DFT results

YSc$_2$CBi (P4/mmm)
functional: DFT-r2SCAN
cell volume per atom: 20.6 A^3/atom

Sr4SiAt4 (C2/m)
functional: r2SCAN+rVV10
cell volume per atom: 42.0 A^3/atom

strontium gold bismuth arsenide Sr$_2$Au$_2$BiAs (P$\bar{6}$m2)
functional: r2SCAN+rVV10
cell volume per atom: 26.9 A^3/atom

MnSeO4 (Cmcm)
functional: r2SCAN+U
cell volume per atom: 13.2 A^3/atom
measured: MnSeO4 (Pnma): volume = 13.39 Å³/atom (diffraction)

Y2Ni5Ga4 (Fmmm)
functional: DFT-r2SCAN
cell volume per atom: 15.7 A^3/atom

rubidium praseodymium holmium selenide Rb$_4$PrHo$_3$Se$_8$ (R$\bar{3}$m)
functional: r2SCAN+rVV10
cell volume per atom: 30.5 A^3/atom

La-Au-Ga compound La$_2$AuGa$_7$ (P$\bar{4}$m2)
functional: DFT-r2SCAN
cell volume per atom: 20.4 A^3/atom

Ca2MgAu3Ge4 (P-4m2)
functional: DFT-r2SCAN
cell volume per atom: 20.6 A^3/atom

rhodium palladium copper antimonide RhPdCuSb (F$\bar{4}$3m)
functional: DFT-r2SCAN
cell volume per atom: 15.1 A^3/atom

magnesium vanadium oxide Mg$_4$VO$_5$ (I4/m)
functional: r2SCAN+U
cell volume per atom: 9.5 A^3/atom

potassium copper neptunium selenide K$_2$Cu$_2$NpSe$_4$ (C2/m)
functional: r2SCAN+rVV10
cell volume per atom: 24.4 A^3/atom

sodium nickel oxide Na$_6$NiO$_4$ (Cc)
functional: r2SCAN+U
cell volume per atom: 13.0 A^3/atom

Ba-Sr compound Ba$_5$Sr$_3$ (Pmm2)
functional: DFT-r2SCAN
cell volume per atom: 62.8 A^3/atom

rubidium potassium sodium bromide Rb$_2$KNa$_3$Br$_6$ (C2/m)
functional: r2SCAN+rVV10
cell volume per atom: 31.6 A^3/atom

Rb2Li2PaTe4 (C2/m)
functional: r2SCAN+rVV10
cell volume per atom: 33.7 A^3/atom

bismuth telluride Bi$_2$Te (I4$_1$/amd)
functional: r2SCAN+rVV10
cell volume per atom: 34.8 A^3/atom

MnNiCuAl (F-43m)
functional: DFT-r2SCAN
cell volume per atom: 12.4 A^3/atom

La-Mg-Co compound La$_3$Mg$_3$Co$_2$ (C2/m)
functional: DFT-r2SCAN
cell volume per atom: 25.5 A^3/atom

PdPt2Ga6 (P-3m1)
functional: DFT-r2SCAN
cell volume per atom: 17.4 A^3/atom

Rb$_2$PbCl$_2$F$_4$ (I4/mmm)
functional: r2SCAN+rVV10
cell volume per atom: 26.3 A^3/atom

Zr-Rh-Zn-In compound ZrRh$_4$Zn$_2$In (P4/mmm)
functional: DFT-r2SCAN
cell volume per atom: 15.1 A^3/atom

Zr-Rh-Au compound Zr$_4$Rh$_3$Au (Imm2)
functional: DFT-r2SCAN
cell volume per atom: 18.7 A^3/atom

PaBr4 (I41/amd)
functional: r2SCAN+rVV10
cell volume per atom: 31.2 A^3/atom
measured: volume = 30.98 Å³/atom (diffraction)

Sr2PdH4 (Pnma)
functional: DFT-r2SCAN
cell volume per atom: 14.5 A^3/atom

barium beryllium chloride BaBe$_2$Cl$_6$ (C2/c)
functional: r2SCAN+rVV10
cell volume per atom: 25.2 A^3/atom

Sr-Ir-Ga compound SrIr$_4$Ga$_6$ (P$\bar{6}$m2)
functional: DFT-r2SCAN
cell volume per atom: 16.8 A^3/atom

Zr5Ge2As2 (Cmce)
functional: DFT-r2SCAN
cell volume per atom: 19.5 A^3/atom

CeBr2 (R3m)
functional: r2SCAN+rVV10
cell volume per atom: 32.8 A^3/atom

Ca-Al-Sn compound Ca$_6$Al$_2$Sn (Immm)
functional: DFT-r2SCAN
cell volume per atom: 32.0 A^3/atom

Ta-Ni-Pt compound Ta$_2$Ni$_3$Pt$_2$ (C2/m)
functional: DFT-r2SCAN
cell volume per atom: 13.8 A^3/atom

La$_3$Ge$_3$Si (Imm2)
functional: DFT-r2SCAN
cell volume per atom: 25.2 A^3/atom

scandium nickel telluride Sc$_6$Ni$_2$Te (Immm)
functional: DFT-r2SCAN
cell volume per atom: 20.9 A^3/atom